HSE06 gives InAl2P3 (Cmc2_1) a formation energy of -0.6 eV/atom. r2SCAN gives palladium metaarsenate (PdAs2O6) (P-31m) a formation energy of -1.1 eV/atom. r²SCAN+rVV10 predicts that LiFeI4 (P-42c) has a formation energy of -0.7 eV/atom. r²SCAN+rVV10 predicts that K2Pt3O8 (C2/m) has a formation energy of -0.9 eV/atom. r²SCAN+U predicts that TiSnO3 (R-3) has a formation energy of -2.6 eV/atom. PBE gives V7S8 (P-3m1) a formation energy of -0.9 eV/atom. r²SCAN+rVV10 predicts that BaAu2O4 (Fmmm) (no spin) has a formation energy of -1.1 eV/atom. r²SCAN+rVV10 gives Pb2P2Se6 (R-3) a formation energy of -0.4 eV/atom. PBE predicts that bismuth vanadate (BiVO4) (Ama2) has a formation energy of -1.9 eV/atom. r2SCAN predicts that Nb2WPd (Cmmm) has a formation energy of -0.2 eV/atom. r²SCAN+U predicts that Fe5Ti9O26 (P-1) has a formation energy of -2.7 eV/atom. r2SCAN gives HoAuIn (P-62m) a formation energy of -0.9 eV/atom. r²SCAN+D4 predicts that ArAs2 (P-3m1) has a formation energy of 0.0 eV/atom. PBE0 gives Ru2O5 (C2/c) a formation energy of -0.8 eV/atom. r2SCAN gives SnBi2 (P-3m1) a formation energy of 0.0 eV/atom. PBE gives SiB4N5 (Imm2) a formation energy of -1.1 eV/atom. r²SCAN+rVV10 gives mercury(I) oxide (Hg2O) (P6_122) a formation energy of -0.3 eV/atom. r²SCAN+rVV10 predicts that Ba2PbCl6 (P31c) has a formation energy of -2.5 eV/atom. r²SCAN+rVV10 gives Tl2Au2HfSe4 (C222) (no spin) a formation energy of -0.6 eV/atom. r2SCAN predicts that LaBiS3 (Pnma) has a formation energy of -1.5 eV/atom. r2SCAN predicts that GeSiO4 (I4_1md) has a formation energy of -2.3 eV/atom. r2SCAN predicts that MoCoBe (Cmcm) has a formation energy of -0.1 eV/atom. Experiment gives YTaO4 (M' monoclinic, P2/c) a formation enthalpy of -2067 kJ/mol (powder, 298 K, oxide melt solution calorimetry with literature oxide enthalpies). r2SCAN gives yttrium tantalate (YTaO4) (Cmc2_1) (no spin) a formation energy of -3.5 eV/atom. r2SCAN gives Ba2CuReO6 (R3m) a formation energy of -2.2 eV/atom.